DFT results

formula & space group & system & experiment & method & remark & result \\
\hline
cesium tantalum arsenide CsTaAs₂ & I4̄2d, No. 122 & - & - & HSEsol & - & atomic volume 37.0 Å^3/atom \\
radium indium hydride RaIn₂H₆ & R3m, No. 160 & - & - & r2SCAN & - & formation enthalpy 0.04 eV per atom \\
magnesium cadmium zinc oxide MgCd₂Zn₂O₅ & R3m, No. 160 & - & - & HSE06 & - & calculated direct gap E_g,dir 1.782 eV \\
V3Se & Pm-3n & on the lattice of Nb3Se & - & r2SCAN & - & DOS near E_F (about ±0.2 eV) 0.890 states/eV per atom \\
L21 FeCo₂Ga & - & ε_[111] = +1.5%, uniaxial & - & r2SCAN & - & DOS near E_F (about ±0.2 eV) 0.421 states/eV per atom; mean carrier speed at the Fermi energy 4.712 10⁵ m/s; spin polarization around the Fermi energy -12.53 %; largest local spin magnetic moment μ_spin 2.970 μ_B; strain energy 2.727 meV atom⁻¹; uniaxial normal stress (compression negative) 4.913 GPa \\
NiCo₂SiGe & P6̄m2, No. 187 & P = 12 GPa & - & r2SCAN & - & c-axis resistivity scaling figure of merit (ρ_0λ) 14.23 10⁻¹⁶ Ω m² \\
K₃H₂F & Immm, No. 71 & P = 4.5 GPa & - & PBEsol & - & wavenumber of the lowest-lying optical phonon at the Brillouin zone centre (negative if imaginary) 111.1 cm⁻¹; mean high-frequency relative permittivity 2.639; isotropically averaged refractive index n(λ → ∞) 1.625 \\
Ba4N2HI & R-3m & +2.25% uniaxial strain along [0001] & - & HSE06 & - & calculated band-gap energy 2.07 eV \\
Ti₆SeO₅ & P6̄2m, No. 189 & - & - & PBEsol & - & incompressibility 217 GPa \\
Cd₃Zn₃S₅Te & P3m1, No. 156 & - & - & PBEsol & - & atomic volume 23.2 Å^3/atom \\
rubidium tin zinc telluride Rb₂SnZn₂Te₄ & C2/m, No. 12 & - & - & HSE06 & - & mean Rb-site bond distance (CN = 14) 4.076 angstrom \\
TlGaSSe & P6₃mc, No. 186 & +2.4% isotropic strain within the (0001) plane & - & r2SCAN+D3(BJ) & - & atomic volume 26.5 Å^3/atom \\
Ge2Si2C & R3m & - & - & SCAN & doubtful: it includes the strain energy of another functional's geometry & formation enthalpy 0.38 eV per atom \\
intermetallic V₂Rh & Fd3̄m, No. 227 & - & - & HSE06 & without LO-TO splitting & ω_max(Γ) 498 cm⁻¹ \\
InGa4N5 & R3m & - & - & PBEsol & doubtful & static dielectric constant κ 11.8 \\
intermetallic Rh₃In & I4/mmm, No. 139 & - & - & PBEsol & - & DOS near E_F (about ±0.2 eV) 1.050 states/eV per atom; mean carrier speed at the Fermi energy 1.935 10⁵ m/s; unscreened plasma energy averaged over polarisation directions 2.515 eV; ħω_p,ab 2.466 eV; Drude plasma energy ħω_p along the c axis 2.609 eV; (ρλ)_avg over directions 21.73 10⁻¹⁶ Ω m² \\
Nd2AuZnSi2 & P-6m2 & - & - & LDA (VWN) & - & DOS near E_F (about ±0.2 eV) 4.150 states/eV per atom; spin polarization around the Fermi energy 94.20 %; largest local spin magnetic moment μ_spin 3.302 μ_B \\
intermetallic Zr₂Ir & I4/mcm, No. 140 & +1.5% shear deformation between [100] and [001] & - & PBEsol & without LO-TO splitting & ω_max(Γ) 209 cm⁻¹ \\
HgSnAsSb & R3m, No. 160 & - & - & PBEsol & without LO-TO splitting & ω_max(Γ) 212 cm⁻¹ \\
Ca₂NiSbO₆ & Fm3̄m, No. 225 & - & - & PET-OMAD-S (machine-learned potential) & - & ν_H 0.328; polycrystalline longitudinal sound velocity 6.908 km s⁻¹; shear sound speed (polycrystalline) 3.496 km s⁻¹; θ_D from the mean sound velocity 517.8 K \\
intermetallic Pd₃Cu & Pmm2, No. 25 & - & - & HSEsol+SOC & - & atomic volume 13.9 Å^3/atom \\
cubic RbMgCl₃ & - & - & - & r2SCAN+D4 & - & calculated direct gap E_g,dir 5.626 eV \\
ZrSn2S2Se4 & C2/m & at 0.5 GPa & - & r2SCAN+D3(BJ) & without LO-TO splitting & ω_max(Γ) 310 cm⁻¹ \\
Al4N3P & P3m1 & on the lattice of Ga4N3P & - & HSE06 & without LO-TO splitting & ω_max(Γ) 734 cm⁻¹ \\
Pb6HgSe7 & I4/mmm & - & - & SevenNet-0 (machine-learned potential) & - & atomic volume 29.5 Å^3/atom \\
intermetallic BaPtZn & P6₃/mmc, No. 194 & ε_[112̄0] = +1%, uniaxial & - & r2SCAN & - & DOS near E_F (about ±0.2 eV) 0.414 states/eV per atom; strain energy 0.345 meV atom⁻¹; uniaxial normal stress (compression negative) 0.469 GPa \\
Cd₂SnGeN₄ & I4̄, No. 82 & - & - & r2SCAN & - & formation enthalpy 0.02 eV per atom \\
MgSnAsSb & R3m & - & - & BEEF-vdW & - & atomic volume 32.3 Å^3/atom \\
palladium silicide PdSi & P4/nmm, No. 129 & - & PdSi (Pnma): density = 7.69 g/cm³ & PBEsol & - & a-axis lattice constant 3.341 angstrom; c-axis lattice parameter 5.002 angstrom; mass density 8.001 g/cm3; mean distance to the closest neighbouring atom 2.461 angstrom \\
akimotoite (MgSiO3) & R-3 & - & highest zone-centre phonon = 802 cm⁻¹ (powder, 293 K, Raman spectroscopy) & HSE06 & without LO-TO splitting & ω_max(Γ) 804 cm⁻¹ \\
intermetallic TaRhCu₄ & F4̄3m, No. 216 & - & - & TM & - & DOS near E_F (about ±0.2 eV) 0.322 states/eV per atom \\
sodium zinc arsenide Na₄ZnAs₂ & R3̄m, No. 166 & - & - & WC & - & atomic volume 26.8 Å^3/atom \\